DFT results

r2SCAN+D4 predicts that GaAsCl8 (F-43m) has a computed band gap of 0.95 eV.
r2SCAN+D4 predicts that WMoSe2S2 (P-6m2) has a computed band gap of 0.57 eV. Experiment gives WMoSe2S2 (alloy, P63/mmc) an optical gap of 1.74 eV (nanostructure, UV-Vis absorbance).
DFT-HSE06 gives BeTe (F-43m) a computed band gap of 2.67 eV. As measured, BeTe (F-43m) has a band gap of 2.8 eV.
r2SCAN+rVV10 gives monoclinic indium monoselenide a computed band gap of 1.26 eV. When InSe (layered) is measured, the band gap is 1.29 eV (indirect).
DFT-HSE06 predicts that AgBiTi2O6 (Cm) has a computed band gap of 3.36 eV.
DD-r2SCANH with spin-orbit coupling predicts that YSnSbO6 (P312) has a computed band gap of 6.44 eV.
DFT-HSE06 gives TlIBr2 (R-3m) a computed band gap of 2.33 eV.
DFT-r2SCAN gives RbSeO2F (P3_1) a computed band gap of 3.77 eV.
DFT-HSE06 gives Lu3GaZr2F20 (C2) a computed band gap of 8.23 eV.
DFT-HSE06 predicts that orthorhombic indium monosulfide (Pnnm) has a computed band gap of 1.80 eV. When InS (Pnnm) is measured, the band gap is 1.9 eV (single crystal, 300 K, optical measurements).
DFT-r2SCAN predicts that tetragonal platinum(II) oxide has a computed band gap of 0.00 eV. As measured, PtO (phase not stated) has a band gap of 1.3 eV (anodic passive film on the metal).
DFT-r2SCAN gives LiLuZnN2 (P3m1) a computed band gap of 1.96 eV.
DFT-r2SCAN predicts that yttrium dicarbide (C2/m) has a computed band gap of 0.00 eV. In experiments on YC2 (I4/mmm), the band gap is 0 eV (a metal, no gap).
DD-r2SCANH with spin-orbit coupling predicts that BiInO3 (Pnma) has a computed band gap of 3.89 eV.
r2SCAN+rVV10 predicts that Tl4HgBr6 (P4/mnc) has a computed band gap of 1.94 eV.
DFT-PBE gives SrPd (Pm-3m) a computed band gap of 0.00 eV.
DFT-PBEsol gives BaSi2B2O8 (P-3c1) a computed band gap of 5.55 eV.
DFT-HSE06 predicts that CsSbO(OH)4 (I-4) has a computed band gap of 4.91 eV.
DFT-r2SCAN predicts that Ba3Au (R-3m) has a computed band gap of 0.00 eV.
DFT-HSE06 predicts that paratellurite (tellurium dioxide) has a computed band gap of 4.16 eV. In experiments on it, the optical gap is 3.75 eV (α).
DFT-HSE06 gives GaAlBr4 (I4_1/a) a computed band gap of 4.37 eV.
optB86b-vdW predicts that PtBr2F (Immm) has a computed band gap of 0.00 eV.
HSE06+D3 predicts that potassium oxide (P-62m) has a computed band gap of 3.77 eV.
DD-RSH-CAM with spin-orbit coupling gives Ba2Sr2Ti3GeO12 (R-3m) a computed band gap of 4.79 eV.
DFT-r2SCAN predicts that BeB2 (Cmcm) has a computed band gap of 0.00 eV.
DFT-HSE06 predicts that KFeSe2 (C2/m) has a computed band gap of 2.02 eV.
DFT-HSE06 gives CsBaIrH6 (P6_3mc) a computed band gap of 4.47 eV.
DD-RSH-CAM with spin-orbit coupling gives A-lanthanum oxide a computed band gap of 6.30 eV. In experiments on La2O3 (P-3m1), the band gap is 6.0 eV.
r2SCAN+rVV10 gives SnGeSe2 (P4/mmm) a computed band gap of 0.00 eV.
DFT-r2SCAN gives Nb3Re (Immm) a computed band gap of 0.00 eV.
DFT-r2SCAN gives LaRuIr2Si2 (Cmmm) a computed band gap of 0.00 eV.
DFT-r2SCAN gives AcRhH3 (Pm-3m) a computed band gap of 0.00 eV.